We ran DFT (PBEsol) on Cs2FI (P4/mbm, No. 127) and found that its ΔEf is -2.13 eV atom⁻¹. When the (11-20) Ge3C surface (P3m1, No. 156) (9.0 Å thick film) is calculated with DFT (PBEsol), the work function Φ is 4.49 eV. We ran r2SCAN+D3(BJ) on neutral antisite W on the Ta sublattice in intermetallic Ta3W4 (R3, No. 146) (35-atom simulation cell, W-rich chemical potentials) and found that its formation energy E_f is -0.32 eV. When MnP-type PtSi is calculated with optB88-vdW, the D(E) averaged from about 0.4 eV below to about 0.4 eV above EF is 0.246 states/eV per atom. As measured, Cu (Fm-3m) has a work function of 4.48 eV (clean surface). We ran DFT (r2SCAN) on the (0001) hcp Cu surface (P63/mmc, No. 194) (4.1 Å thick film) (remark: doubtful) and found that its work function Φ is 4.87 eV. We ran DFT (PBEsol) on the (100) LaSbTe surface (P4/nmm, No. 129) (6.5 Å thick film) (remark: doubtful) and found that its D(E) averaged from about 0.2 eV below to about 0.2 eV above EF is 0.769 states/eV per atom. When the (11-20) ordered CdS0.8Se0.2 surface (R3m, No. 160) (4.2 Å thick film) is calculated with PET-OMat-S (machine-learned potential), the γ_surf is 0.26 J/m2. We ran r2SCAN+rVV10 on SnGeSbGaTe5 (P3m1, No. 156) and found that its calculated band gap is 0.00 eV. We ran PET-OMat-S (machine-learned potential) on the (110) NaGe2N3 surface (Cmc21, No. 36) (15.1 Å thick film) and found that its γ_surf is 1.06 J/m2. We ran DFT (PBE) on SiSbAsO7 (P63, No. 173) and found that its hole eff. mass (directional harmonic avg.) is 3.039 m₀. In experiments on AgGaTe2 (I-42d), the volume is 29.51 Å³/atom (diffraction). When chalcopyrite AgGaTe2 is calculated with PBE+D3, the atomic volume is 30.7 A^3/atom. When LiY3S3TeSe (P-6, No. 174) is calculated with MACE-MPA-0 (machine-learned potential), the highest phonon frequency at q = 0 for the cell used in the calculation is 449.8 cm-1 and the enthalpy of mixing ΔH_mix from the P-62m end members LiY3S3Se2 and LiY3S3Te2 is -3.874 meV per atom. When the (11-20) WC-type NbN surface (10.3 Å thick film) is calculated with DFT (r2SCAN), the average nearest-neighbor distance is 2.166 angstrom, the extent of the slab's atomic coordinates along the surface normal is 8.673 angstrom and the min. internuclear distance is 2.054 angstrom. We ran PBE0 on the (001) FeSiO3 surface (C2/c, No. 15) (5.0 Å thick film) and found that its electron affinity χ is 3.93 eV. We ran SevenNet-0+D3(BJ) (machine-learned potential) on Al replacing Si in thortveitite (Sc2Si2O7) (1 out of 6) and found that its substitution energy E_sub is 1.79 eV. We ran DFT (PBEsol) on the (11-20) Na4TlCl4Br surface (R-3m, No. 166) (4.1 Å thick film) and found that its γ_surf is 0.22 J/m2. We ran MS2 on the (100) surface of MgSb2O6 (P42/mnm) (4.7 Å film) and found that its electron affinity χ is 6.11 eV. Experimentally, Ga0.5Al1.5O3 (alloy, R-3c) has a band gap of 7.88 eV (film, XPS energy-loss onset). We ran DFT (PBEsol) on ordered Ga0.5Al1.5O3 (R-3, No. 148) and found that its calculated band gap is 4.70 eV. When GeSi5 (I-4m2, No. 119) is calculated with DFT (PBE), the atomic volume is 21.0 A^3/atom. Experimentally, ZnO (P63mc) has a formation enthalpy of -348.11 kJ/mol (298 K). When rock-salt ZnO (Fm-3m) is calculated with MACE-MPA-0+D3(BJ) (machine-learned potential), the ΔEf is -1.48 eV atom⁻¹. When a neutral S vacancy defect (site 2 of 4) in ordered Si0.25Ge0.75S2 (C2, No. 5) (cell size N_atoms = 24) is calculated with HSE06@PBE, the calculated largest gap near EF is 2.463 eV and the calculated ε(lowest unoccupied) − ε(highest occupied) is 2.463 eV. When Si4C3Ge (Cm, No. 8) is calculated with LAK, the D(E) averaged from about 0.4 eV below to about 0.4 eV above EF is 0.048 states/eV per atom. We ran DFT (r2SCAN) on the (001) surface of PdF2 (Pa-3) (10.5 Å film) (remark: doubtful: it includes the strain energy of another functional's geometry) and found that its γ_surf is -0.43 J/m2. When neutral antisite Co on the Al sublattice (site 4 of 4) in intermetallic CoAl7 (P-6m2, No. 187) (cell size N_atoms = 32) is calculated with DFT (PBEsol), the avg. 1NN radial relaxation around the defect (+ outward, − inward) is -0.078 angstrom and the max. displacement of host atoms is 0.171 angstrom. When CdSe0.4Te0.6 (alloy) is measured, the band gap is 1.32 eV (minimum of gap versus composition). We ran DFT (PBE) on ordered CdSe0.4Te0.6 (Cm, No. 8) and found that its calculated largest gap near EF is 0.393 eV and its calculated ε(lowest unoccupied) − ε(highest occupied) is 0.393 eV. We ran EAM (force field) on the (010) surface of WMo (Cmmm) (4.5 Å film) and found that its γ_surf is 2.37 J/m2. When the (11-20) intermetallic NiPd surface (R-3m, No. 166) (8.1 Å thick film) is calculated with DFT (PBE), the work function Φ is 4.64 eV. We ran DFT (PBEsol) on Nb replacing Ti in ordered Hf0.75Ti0.25N (Pm-3m, No. 221) (1 out of 4) and found that its substitution energy E_sub is 1.29 eV. We ran HSE03 on the (11-20) surface of Tl3Br2I (P-6m2) (6.8 Å film) and found that its calculated band gap is 2.69 eV. We ran PBE0@PBE on the (11-20) Ba2HF3 surface (R3m, No. 160) (8.7 Å thick film) and found that its calculated smallest direct gap is 4.903 eV. When Cd substituting for Al in SrAl2Si2 (P-3m1) (1 in 12) is calculated with DFT (PBE), the D(E) averaged from about 0.4 eV below to about 0.4 eV above EF is 0.177 states/eV per atom. We ran DFT (r2SCAN) on neutral interstitial Se in PdSe2 (palladium selenide) (Pbca, No. 61) (24-atom simulation cell, Se-rich chemical potentials) (remark: doubtful: it includes the strain energy of another functional's geometry) and found that its formation energy E_f is 3.54 eV.